Computed values

crystal & space group & case & functional & remark & result & experiment \\
\hline
ZrIr6Al & No. 123 & +2% uniaxial strain along [001], other dimensions held & HSE06 hybrid DFT & - & calculated band gap 0.0 eV & - \\
SOCl2 & No. 11 & - & PBEsol+D3 & - & calculated band gap 3.3 eV & - \\
Sc2AsTe & R-3m & +2% uniaxial strain along [11-20] & GGA-PBEsol & - & density of states within about 0.2 eV of the Fermi level 0.469 states/eV per atom; mean Fermi velocity 4.673 10⁵ m/s; energy relative to the unstrained cell 2.918 meV/atom; uniaxial stress, positive in tension 2.086 GPa & - \\
In2ZnSiO4 & No. 12 & +3% biaxial strain in the (001) plane & PET-MAD-S 1.6 (machine-learned potential) & - & volume 13 Å³/atom & - \\
Sc6WO12 & No. 148 & - & PET-OMAD-S (machine-learned potential) & - & volume 11 Å³/atom & volume 11.64 Å³/atom (diffraction) \\
NiAs-type MgTe & P63/mmc & -1% uniaxial strain along [11-20] & PET-OMAD-S (machine-learned potential) & - & energy relative to the unstrained cell 0.532 meV/atom; uniaxial stress, positive in tension -0.664 GPa & - \\
Mn4Fe2InGa & Pmmm & on the lattice of Mn4Fe2AlGa & PBEsol+DMFT & - & largest lasting moment of a d shell in the paramagnet 2.105 μB; largest instantaneous moment of a d shell 2.736 μB & - \\
Zr3TaIn2C2 & No. 156 & - & vdW-DF3-opt1 & - & density of states within about 0.2 eV of the Fermi level 0.351 states/eV per atom & - \\
Cu4CdHgSn2Se4Te4 & No. 38 & on the lattice of Cu4ZnHgSn2Se4Te4 & HSE06 hybrid DFT & - & calculated band gap 0.3 eV & - \\
ordered Fe3Si0.5Ge0.5 & No. 123 & spins ferromagnetic & r2SCAN meta-GGA & doubtful: it includes the strain energy of another functional's geometry & energy of formation -0.1 eV/atom & - \\
AuPSe2 & No. 6 & - & HSE06+D3(BJ) & - & calculated smallest direct gap 0.792 eV & - \\
La2O3 & No. 62 & - & GGA-PBEsol & - & hole mass (harmonic mean over directions) 2.470 m_e & - \\
Cd2Sn2PSb3 & C2 & -2.4% biaxial strain in the (001) plane & r2SCAN meta-GGA & - & volume 32 Å³/atom & - \\
Pb3SnTi2O9 & No. 6 & - & r2SCAN meta-GGA & - & volume 13 Å³/atom & - \\
Cr3Sn & No. 223 & - & r2SCAN meta-GGA & - & energy of formation 0.5 eV/atom & - \\
TaTi3Si4C8 & No. 160 & at 4 GPa & HSE06 hybrid DFT & - & calculated band gap 0.0 eV & - \\
CrV2CN2 & I4/mmm & - & optB88-vdW & not the ground state & density of states within about 0.2 eV of the Fermi level 0.774 states/eV per atom; spin polarisation near the Fermi level 5.86 %; largest spin moment on one atom 1.377 μB & - \\
stibnite Sb2S3 & No. 62 & -1.5% uniaxial strain along [001] & r²SCAN+D3(BJ) & - & hole mass (harmonic mean over directions) 0.895 m_e; energy relative to the unstrained cell 0.759 meV/atom; uniaxial stress, positive in tension -0.622 GPa & - \\
C8H12S4 & No. 2 & - & HSE06+D3 & doubtful & hole mass (harmonic mean over directions) 2.226 m_e & - \\
Si2C3 & No. 44 & at 3 GPa & GFN1-xTB (tight binding) & - & density of states within about 0.2 eV of the Fermi level 0.195 states/eV per atom & - \\
Li2MgCl4 & No. 65 & - & r2SCAN meta-GGA & doubtful & hole mass (harmonic mean over directions) 1.478 m_e & - \\
Sc3Li4 & I4/mmm & - & MS-PBEl & doubtful: it includes the strain energy of another functional's geometry & energy of formation 0.1 eV/atom & - \\
C2N2Se & Cmce & at 8 GPa & SCAN+rVV10 & - & volume 15 Å³/atom & C2N2Se (Pbca) at ambient pressure: volume 18.94 Å³/atom (200 K, diffraction) \\
LaSmRh4Si4 & No. 65 & +1% biaxial strain in the (010) plane & GGA-PBEsol & - & density of states within about 0.2 eV of the Fermi level 1.291 states/eV per atom; spin polarisation near the Fermi level 63.90 %; mean in-plane stress, positive in tension 2.928 GPa & - \\
H2Zn2O3 & No. 164 & - & MS-B86bl & doubtful: it includes the strain energy of another functional's geometry & energy of formation -1.0 eV/atom & - \\
CsNaInBi & No. 160 & - & BEEF-vdW & - & volume 45 Å³/atom & - \\
MgMnIn4Se8 & No. 160 & - & PBEsol+DMFT & not the ground state & largest lasting moment of a d shell in the paramagnet 4.437 μB; largest instantaneous moment of a d shell 4.484 μB & - \\
Ti3MoCo2Si2Ge & Ima2 & - & PBEsol+DMFT & - & largest lasting moment of a d shell in the paramagnet 0.198 μB; largest instantaneous moment of a d shell 1.710 μB; mass enhancement of the quasiparticles 1.296 & - \\
FePdSb & P4/nmm & spins 90° spiral & r2SCAN meta-GGA & - & density of states within about 0.4 eV of the Fermi level 0.657 states/eV per atom; largest spin moment on one atom 3.014 μB & - \\
Hf2Zr2TiO10 & No. 160 & - & PBEsol+DMFT & - & largest lasting moment of a d shell in the paramagnet 0.000 μB; largest instantaneous moment of a d shell 1.141 μB & - \\
La2OIBr & No. 12 & - & vdW-DF2 & - & density of states within about 0.2 eV of the Fermi level 0.942 states/eV per atom & - \\
Ti2FeIr2PdZnGa & I212121 & +2.4% uniaxial strain along [100], other dimensions held & HSE06 hybrid DFT & - & calculated band gap 0.0 eV & - \\